Calculated properties

compound	space group	method	volume [A^3/atom]	measured
monoclinic Ga2Mn3O8	#12	r2SCAN	11.3	-
monoclinic Zn3AuCa2	#8	r2SCAN	20.9	-
cubic Ga16Rh7Zr6	#225	r2SCAN	16.1	-
ScNb2O6	P42/mnm	r2SCAN	11.9	-
tetragonal Ru3Si	#123	r2SCAN	13.0	-
monoclinic Cr3NaO8	#12	r2SCAN+U	13.1	-
CuZn2GaS4	I-42m	r2SCAN	19.1	volume = 19.03 Å³/atom (299 K, diffraction)
monoclinic MnWP2O8	#11	r2SCAN+U	12.2	-
B2 RhMn	-	r2SCAN	14.0	volume = 14.10 Å³/atom (diffraction)
tetragonal V4SrO9	#85	HSE06	13.6	volume = 13.19 Å³/atom (diffraction)
rhombohedral gallium trifluoride	#167	r2SCAN	11.5	volume = 11.77 Å³/atom (293 K, diffraction)
La4Pd3Sn4	R3	r2SCAN	26.8	-
tetragonal Ti8N5	#115	r2SCAN	11.5	-
tetragonal MoTi4N4	#87	r2SCAN	10.4	-
hexagonal dicobalt phosphide	#174	r2SCAN	10.6	Co2P (Pnma): volume = 10.92 Å³/atom (diffraction)
orthorhombic Ga2NiSc	#63	r2SCAN	15.3	volume = 15.59 Å³/atom (diffraction)